Calculated properties

1. hexagonal tantalum ruthenium nitride TaRuN2 [P-6, hexagonal], at 6 GPa: MACE-MPA-0 (machine-learned potential) mean atomic volume 10.6 Å3/atom
2. orthorhombic iridium molybdenum oxide IrMoO4 [Cmmm, orthorhombic], at 10 GPa: DFT (PBE) (remark: not the ground state) mean atomic volume 10.8 Å3/atom
3. tetragonal intermetallic Hf2AgCd [P4mm, tetragonal]: DFT (PBE) mean atomic volume 20.9 Å3/atom
4. Nb2HfSi6 [C222]: PET-OMat-S (machine-learned potential) mean atomic volume 15.2 Å3/atom
5. FeTaTe4 [P2/m]: DFT-LDA mean atomic volume 23.7 Å3/atom
6. HfZrO4 [Pc], at 4 GPa: DFT (PBEsol) mean atomic volume 11.2 Å3/atom
7. In3GaAl2N6 [P3m1]: PET-OMAD-S (machine-learned potential) mean atomic volume 13.1 Å3/atom
8. MgHfSi2O7 [C2]: PET-MAD-S 1.6 (machine-learned potential) mean atomic volume 11.4 Å3/atom
9. monoclinic ordered Hf0.2Zr0.6Ti0.2N [Cm, monoclinic]: DFT (PBEsol) mean atomic volume 11.3 Å3/atom
10. trigonal germanium(IV) nitride [P31c, trigonal], +0.5% biaxial strain parallel to (0001): DFT-LDA mean atomic volume 12.3 Å3/atom
11. demicheleite-(Cl) (bismuth sulfide chloride) [Pnma, orthorhombic], +4.5% strain applied along the [001] axis: optB88-vdW mean atomic volume 27.1 Å3/atom [expt.: unstrained BiSCl (Pnma): volume = 25.79 Å³/atom (diffraction)]
12. epsilon-iron monosilicide: DFT (PBEsol) mean atomic volume 10.7 Å3/atom
13. NaTl-type LiIn: r2SCAN meta-GGA mean atomic volume 19.7 Å3/atom [expt.: volume = 19.53 Å³/atom (diffraction)]
14. tetragonal vanadium molybdenum silicide VMo4Si10 [I4/mmm, tetragonal], at 7.5 GPa: DFT (PBEsol) mean atomic volume 12.7 Å3/atom
15. monoclinic Ga3PAs2 [Cc, monoclinic]: r2SCAN meta-GGA mean atomic volume 21.9 Å3/atom
16. CuAu-I ordered In0.5Ga0.5As: DFT (PBEsol) mean atomic volume 25.4 Å3/atom
17. monoclinic titanium platinum silicide Ti3PtSi4 [Pm, monoclinic]: DFT (PBE) mean atomic volume 15.0 Å3/atom
18. trigonal ordered In0.5Ga0.5P [P3m1, trigonal]: r2SCAN meta-GGA mean atomic volume 23.1 Å3/atom
19. thortveitite-type In2Ge2O7 [C2/m]: DFT (PBE) mean atomic volume 13.4 Å3/atom [expt.: volume = 12.54 Å³/atom (diffraction)]
20. orthorhombic ordered Na2AgSb0.5As0.5 [Amm2, orthorhombic]: PET-MAD-S 1.6 (machine-learned potential) mean atomic volume 24.4 Å3/atom
21. stannite Cu2HgSiTe4: DFT (PBEsol) mean atomic volume 27.5 Å3/atom
22. rhombohedral Ti3HfCN3 [R3m, rhombohedral], -1% biaxial strain parallel to (0001): GFN1-xTB (tight binding) mean atomic volume 9.7 Å3/atom
23. cubic barium titanium tin oxide Ba2TiSnO6 [Fm-3m, cubic], at 8 GPa: PET-OMat-S (machine-learned potential) mean atomic volume 13.2 Å3/atom
24. tetragonal intermetallic Fe3Co2Pt [P4/mmm, tetragonal], -1.5% biaxial strain parallel to (001): DFT (PBEsol) mean atomic volume 11.7 Å3/atom
25. monoclinic intermetallic Ti2RuCu [P21/m, monoclinic]: DFT-LDA mean atomic volume 13.9 Å3/atom
26. rhombohedral platinum nickel telluride Pt3NiTe4 [R3m, rhombohedral]: rev-vdW-DF2 mean atomic volume 22.3 Å3/atom
27. orthorhombic zirconium tungsten silicide ZrWSi2 [Pmmm, orthorhombic], at 3 GPa: DFT (PBEsol) mean atomic volume 15.5 Å3/atom
28. hexagonal dicobalt germanide [P63/mmc, hexagonal]: PET-MAD-S 1.6 (machine-learned potential) mean atomic volume 11.1 Å3/atom
29. 1T-HfS2 [P-3m1], +3% biaxial strain in the (0001) plane: MACE-MPA-0+D3(BJ) (machine-learned potential) mean atomic volume 22.6 Å3/atom
30. In5P4As [I-4m2]: WC mean atomic volume 26.3 Å3/atom
31. hexagonal cadmium telluride: Stillinger-Weber (force field) mean atomic volume 34.0 Å3/atom [expt.: CdTe (F-43m): volume = 34.01 Å³/atom (diffraction)]
32. gamma-TaNO: PET-OMAD-S (machine-learned potential) mean atomic volume 13.4 Å3/atom [expt.: volume = 13.51 Å³/atom (diffraction)]